First-principles data

[r2SCAN+rVV10] HfGe₄S₆ (space group #161), (112̄0) surface plane: IP = 5.49 eV
[r2SCAN meta-GGA] beryllium oxide (space group #186), (112̄0) surface plane: IP = 7.56 eV
[r2SCAN meta-GGA] cesium tin(IV) iodide double perovskite, (1 1 1) surface plane: IP = 5.94 eV; vs experimental value: Cs2SnI6 (Fm-3m): ionisation energy 5.94 eV (powder, 300 K, UPS)
[r2SCAN meta-GGA] BeLiNaF₄ (space group #82), (0 0 1) surface plane: IP = 9.08 eV
[r2SCAN meta-GGA] AgSe (space group #205), (1 1 1) surface plane: IP = 5.05 eV
[r2SCAN meta-GGA] magnesium telluride (space group #216), (1 1 0) surface plane: IP = 6.10 eV
[r2SCAN meta-GGA] Ti₂MnO₆ (space group #58), (3 1 0) surface plane: IP = 7.11 eV
[r2SCAN meta-GGA] scandium niobate (space group #14), (1 1 1̄) surface plane: IP = 7.76 eV
[r2SCAN meta-GGA] CsB₂AsO₆ (space group #33), (0 1 0) surface plane: IP = 6.32 eV
[r2SCAN+U] Ta₄Cu₂O₁₁ (space group #15), (1 0 1̄) surface plane: IP = 6.47 eV
[r2SCAN+rVV10] Ag2CdTiS4 (space group Pmn21), (010) surface: IP = 6.02 eV
[r2SCAN+U] Pb₂AgIO₆ (space group #205), (1 1 0) surface plane: IP = 6.02 eV
[r2SCAN+U] Ni2Cr2Ti2O9 (space group P-3c1), (01-12) surface: IP = 5.67 eV
[r2SCAN meta-GGA] In3S4 (space group Cmmm), (110) surface: IP = 5.68 eV
[r2SCAN+rVV10] titanium pyrophosphate (space group #43), (0 1 0) surface plane: IP = 9.17 eV
[r2SCAN meta-GGA] zinc gallate (space group #148), (101̄0) surface plane: IP = 6.70 eV
[r2SCAN meta-GGA] Sc2S3 (space group C2/m), (10-1) surface: IP = 6.24 eV
[r2SCAN meta-GGA] hafnium oxide (space group #61), (2 1 1) surface plane: IP = 6.92 eV
[r2SCAN+rVV10] SbAsTe3 (space group C2/m), (100) surface: IP = 5.02 eV
[r2SCAN meta-GGA] ordered Sn₀.₂₅Ge₀.₂₅Si₀.₅ (space group #122), (1 0 0) surface plane: IP = 5.09 eV
[r2SCAN+rVV10] Bi₂Pb₃Te₆ (space group #151), (112̄4) surface plane: IP = 4.90 eV
[r2SCAN+rVV10] GeSiBr (space group #164), (0001) surface plane: IP = 5.37 eV
[r2SCAN meta-GGA] CuB₆Se₂ (space group #15), (0 1 0) surface plane: IP = 4.40 eV
[r2SCAN meta-GGA] VHg₂O₃ (space group #2), (0 1 2) surface plane: IP = 6.37 eV
[r2SCAN+rVV10] TlHg2Cl5 (space group P21/m), (100) surface: IP = 6.80 eV
[r2SCAN meta-GGA] ordered CdTe₀.₂₅S₀.₇₅ (space group #156), (112̄0) surface plane: IP = 5.68 eV
[r2SCAN meta-GGA] NiAs-type magnesium selenide, (112̄4) surface plane: IP = 5.47 eV
[r2SCAN meta-GGA] PbCs₂F₆ (space group #164), (0001) surface plane: IP = 8.31 eV
[r2SCAN meta-GGA] MoOF4 (space group P4/n), (110) surface: IP = 10.52 eV
[r2SCAN meta-GGA] NbLi₄O₄ (space group #87), (1 0 1) surface plane: IP = 4.18 eV
[r2SCAN meta-GGA] Ag₂CaS₂ (space group #164), (011̄1) surface plane: IP = 4.95 eV
[r2SCAN+D4] AuSbSe (space group Pca21), (100) surface: IP = 5.06 eV